crystal & symmetry & measured & functional & remark & result \\
\hline
orthorhombic PdS2 & Pbca & a = 5.46, b = 5.541, c = 7.531 Å (diffraction, on the paper's own axes) & HSE06+D3 & - & a-axis lattice constant 5.420 angstrom; cell parameter along the b axis 5.497 angstrom; c-axis lattice parameter 7.392 angstrom \\
W2Na2O7 & Cmce & a = 7.216, b = 11.899, c = 14.716 Å (diffraction, on the paper's own axes) & r2SCANh & - & a-axis lattice constant 7.197 angstrom; cell parameter along the b axis 11.855 angstrom; c-axis lattice parameter 14.715 angstrom \\
Cr2O3 & R-3c & - & r2SCAN+D3 & with HSE06's ε∞ & highest Γ-point phonon frequency including LO-TO splitting 754 cm-1 \\
SrMn2As2 & P-3m1 & - & revPBE+D3 & in its own antiferromagnetic order & net spin moment 0.00 Bohr magnetons per atom \\
double perovskite NbInCa2O6 & - & Ca(In0.5Nb0.5)O3 (alloy, perovskite): static permittivity 30 (ceramic, microwave frequency) & revPBE+D3 & - & static dielectric constant ε_0 29.1 \\
AgCs2F4 & Cmce & - & PBE0 & - & a-axis lattice constant 14.248 angstrom; cell parameter along the b axis 6.589 angstrom; c-axis lattice parameter 6.589 angstrom \\
zinc-blende InP & - & a = 5.87 Å (300 K) & HSE06 hybrid DFT & - & a-axis lattice constant 5.901 angstrom \\
B11 TiAg & P4/nmm & formation enthalpy -3.199 kJ/mol, or -0.01658 eV/atom (powder, direct synthesis calorimetry) & SCAN & - & formation energy from the elements -0.08 eV/atom \\